## As1 H1 Rb2 Zn1 [P2_1/m, monoclinic]
r²SCAN results
calculated minimum direct band gap: 2.012 eV

## Pd2 Se6 Te1 (11-20) surface [P-31m, trigonal], 13.4-Å-thick slab
r²SCAN+D3(BJ)-ATM results
calculated minimum direct band gap: 0.500 eV

## Ba2 I2 Mg1 S2 (100) surface [I4/mmm, tetragonal], 7.4-Å-thick slab
HISS results
calculated minimum direct band gap: 3.368 eV

## SrPtWO6 [P312], (11-20) surface, 7.9 Å film
HSE06 results
remark: doubtful: a missing or small moment may come from starting with too little spin, or none
calculated minimum direct band gap: 1.614 eV

## Br6 Na1 Rb1 Te1 [P312, trigonal]
HSE06 results
calculated minimum direct band gap: 3.391 eV

## Ca2 Cl2 S1 [R-3m, rhombohedral], 2D sheet, thickness of 3 layers
r²SCAN+D4 results
calculated minimum direct band gap: 4.705 eV

## PbHfO3 [P21/m], (010) surface, 5.1 Å film
LAK results
calculated minimum direct band gap: 3.582 eV
lab value: bulk PbHfO3 (perovskite, Pbam): band gap 3.4 eV (optical measurement)

## ZrO2 [C2/m], (001) surface, 13.0 Å film
HISS+SOC results
calculated minimum direct band gap: 6.613 eV
lab value: bulk ZrO2 (monoclinic, P21/c): smallest direct gap 5.3 eV (electron energy loss spectroscopy)

## Cu2 Se3 Te1 (010) surface [Cc, monoclinic], 17.1-Å-thick slab
TM results
calculated minimum direct band gap: 0.293 eV

## Hg1 Mg2 Te5 Zn2 (100) surface [Imm2, orthorhombic], 4.4-Å-thick slab
HSE06 results
calculated minimum direct band gap: 3.003 eV

## Au1 Cd1 Cs2 O1 (010) surface [P2_1/m, monoclinic], 4.9-Å-thick slab
HSE06 results
calculated minimum direct band gap: 1.571 eV

## cotunnite (plumbous chloride) [Pnma, orthorhombic], (110)-oriented surface, 7.2-Å-thick slab
HSE06 results
calculated minimum direct band gap: 4.457 eV
lab value: bulk PbCl2 (orthorhombic, Pnma): band gap 4.88 eV (298 K)

## K1 Rb1 S1 (001) surface [Pnma, orthorhombic], 9.4-Å-thick slab
r²SCAN+D4+SOC results
calculated minimum direct band gap: 2.188 eV

## In1 Se2 Y1 (11-20) surface [R3m, rhombohedral], 6.1-Å-thick slab
r²SCAN results
calculated minimum direct band gap: 1.668 eV

## cesium vanadium trioxide (010) surface [Pbcm, orthorhombic], 18.2-Å-thick slab
HSEsol results
calculated minimum direct band gap: 4.463 eV

## Li1 Na1 Te2 Zn1 (11-20) surface [P3m1, trigonal], 11.0-Å-thick slab
PBEsol results
calculated minimum direct band gap: 1.657 eV

## scandium orthotantalate [P2/m, monoclinic], 2D sheet, thickness of 2 layers
HISS+SOC results
calculated minimum direct band gap: 5.895 eV

## tantalum(IV) oxide (010) surface [P2_1/c, monoclinic], 9.6-Å-thick slab
PBEsol results
calculated minimum direct band gap: 0.559 eV
lab value: TaO2 (P42/mnm): band gap 0.3 eV (film, spectroscopic ellipsometry)

## arsenopyrite-type FeAsSe (010) surface, 5.8-Å-thick slab
HSE06 results
calculated minimum direct band gap: 1.284 eV
lab value: bulk FeAsSe (arsenopyrite type, P21/c): band gap 0.6 eV (ceramic, thermal gap, from resistivity at 600-900 K, resistivity vs temperature)

## Bi2 Se2 Te1 [R3m, rhombohedral], 2D sheet, thickness of 2 layers
HISS results
calculated minimum direct band gap: 1.011 eV
lab value: bulk Bi2 Se2 Te1 (alloy, R-3m): band gap 0.25 eV (ARPES at 10-80 K)

## Cs3 I5 Rb2, film, in (100) orientation,, thickness ≈ 8 Å, indexed as {211} in the underlying cubic cell, K substituted for the outermost Cs
HSE06 results
calculated minimum direct band gap: 3.672 eV

## Al1 As1 Ca1 O1 (11-20) surface [P6_3mc, hexagonal], 5.8-Å-thick slab
sX-LDA results
calculated minimum direct band gap: 2.013 eV

## YScIn2N4 [P4mm], (110) surface, 7.0 Å film
LDA results
calculated minimum direct band gap: 0.763 eV

## Cs2RbGaF6 [Fm-3m]
HSE06 results
calculated minimum direct band gap: 8.323 eV